First-principles data

monoclinic Ti7NiSi8 (space group #6), +2.4% biaxial strain parallel to (001); r2SCAN; volume per atom 14.8 Å^3/atom
YbAu2In (space group Fm-3m), -1.5% biaxial strain in the (111) plane; CHGNet 0.3.0 (machine-learned potential); volume per atom 22.5 Å^3/atom [expt.: unstrained YbAu2In (Fm-3m): volume 20.18 Å³/atom (diffraction)]
α-GeTe (space group R3m), +1% biaxial strain in the (0001) plane; PBE; volume per atom 29.0 Å^3/atom [expt.: unstrained GeTe (Fm-3m): volume 27.27 Å³/atom (diffraction)]
tetragonal Ge5SiN8 (space group #82), +1.2% biaxial strain parallel to (001); PET-MAD-S 1.6 (machine-learned potential); volume per atom 11.0 Å^3/atom
rhombohedral Li2TaSbO6 (space group #148); PBE; volume per atom 10.8 Å^3/atom
LiCu7O4 (space group C2/m); MACE-MPA-0 (machine-learned potential); volume per atom 13.1 Å^3/atom
erlichmanite (OsS2); r2SCAN; volume per atom 14.9 Å^3/atom [expt.: volume 14.79 Å³/atom (diffraction)]
tetragonal LaNbO4 (space group #88), +1.5% biaxial strain parallel to (001); PBE; volume per atom 14.6 Å^3/atom [expt.: unstrained LaNbO4 (C2/c): volume 13.85 Å³/atom (diffraction)]
monoclinic InSc3O6 (space group #6); r2SCAN; volume per atom 12.6 Å^3/atom
trigonal WMo2 (space group #164); PBE; volume per atom 15.9 Å^3/atom
alpha-cristobalite SiO2, [001] axis strained uniaxially by -1.5%; MACE-MPA-0+D3(BJ) (machine-learned potential); volume per atom 13.8 Å^3/atom [expt.: unstrained SiO2 (P41212): volume 14.35 Å³/atom (diffraction)]
orthorhombic InGaSb2 (space group #46); LDA; volume per atom 30.7 Å^3/atom